Computed values

We ran HSE06+D3 on CaOBr in C2/m and found that its volume is 22 Å³ per atom.
We ran PBEsol on Hf5Te4 in I4/m and found that its volume is 23 Å³ per atom.
We ran PET-OMat-S (machine-learned potential) on Mg3AuZn2 in P4/mmm and found that its volume is 18 Å³ per atom.
When PbGeSi14C4 in P1 is calculated with PBEsol (remark: doubtful: it relaxed to a cell whose proportions differ from the given one's by over 8%), the volume is 17 Å³ per atom.
We ran r2SCAN+D3(BJ) on HfTiSnSe5S in Cm and found that its volume is 24 Å³ per atom.
When IrNi3GeSi3 in R3 is calculated with SevenNet-l3i5 (machine-learned potential), the volume is 13 Å³ per atom.
When Ge6TeSe5 in Cm is calculated with rev-vdW-DF2, the volume is 25 Å³ per atom.
We ran r2SCAN+D3(BJ) on Hf2SnS6 in P-31m and found that its volume is 23 Å³ per atom.
We ran r2SCAN+rVV10 on Li6TaNb4VCo6Al6 in P1 and found that its volume is 13 Å³ per atom.
When ZrCoGe in P4/nmm is calculated with PBEsol, the volume is 15 Å³ per atom.
We ran vdW-DF3-opt2 on CaMgSn2O6 in R3 and found that its volume is 12 Å³ per atom.
We ran PET-OMat-S (machine-learned potential) on MgGa2Al2 in I4/mmm and found that its volume is 19 Å³ per atom.
When ZrNiBi in F-43m is calculated with PBEsol, the volume is 20 Å³ per atom.
When CdO in Fm-3m is calculated with r2SCAN+D3(BJ), the volume is 13 Å³ per atom. Experimentally, it has a volume of 12.94 Å³/atom (diffraction).
We ran PBEsol on Zr4Pd2Bi5Sb in Fmm2 and found that its volume is 23 Å³ per atom.
When Ag2Cu3 in P4/mmm is calculated with MACE-MPA-0 (machine-learned potential), the volume is 14 Å³ per atom.
When In4PAsBiSb in Pm is calculated with PET-OMAD-S (machine-learned potential), the volume is 31 Å³ per atom.
We ran HSE06 on Zn3SeTe2 in P6_3mc and found that its volume is 27 Å³ per atom.
When Mo4BSi in P4/mcc is calculated with r²SCAN, the volume is 13 Å³ per atom.
We ran HSE06 on Sr4CaCdN2Bi2 in P4/mmm and found that its volume is 26 Å³ per atom.
When Cs4BeP2 in R-3m is calculated with PET-MAD-S 1.6 (machine-learned potential), the volume is 40 Å³ per atom.
When YCuP in I41md is calculated with PBEsol, the volume is 17 Å³ per atom.
When RhPt3 in I4/mmm is calculated with r²SCAN, the volume is 15 Å³ per atom.
When Tl2MnSiSe4 in I-42m is calculated with r²SCAN (remark: not the ground state), the volume is 27 Å³ per atom.